First-principles data

HSE06 run on AlIn2PSb2 (0 1 0) (Imm2), 8.8 Å film finished: calculated minimum direct band gap = 1.070 eV
HSE06 run on In2NP (11-20) (P3m1), 3.9 Å film finished: calculated minimum direct band gap = 2.536 eV
PBE0@PBE run on ZnCdS2 (11-20) (R3m), 6.0 Å film finished: calculated minimum direct band gap = 3.731 eV
r2SCAN run on cubic GaP (1 1 0), 9.6 Å film finished: calculated minimum direct band gap = 1.942 eV [experimental value: bulk GaP (F-43m): smallest direct gap = 2.74 eV]
HSE06@PBE run on 2H-MoTe2 (P6_3/mmc), two-dimensional crystal, 1 layer finished: calculated minimum direct band gap = 1.640 eV [experimental value: bulk MoTe2 (P63/mmc): smallest direct gap = 1.03 eV (room-temperature photoluminescence)]
HSEsol run on Sb2S3 (R-3m), two-dimensional crystal, 3 layers finished: calculated minimum direct band gap = 0.825 eV [experimental value: bulk Sb2S3 (Pnma): smallest direct gap = 1.72 eV (single crystal, optical absorption)]
PBE0@PBE run on BaSeS3 (P2_1/m) finished: calculated minimum direct band gap = 2.539 eV
HSE06@PBE run on BiSb5Se3Te6 (Cm), two-dimensional crystal, 1 layer finished: calculated minimum direct band gap = 1.291 eV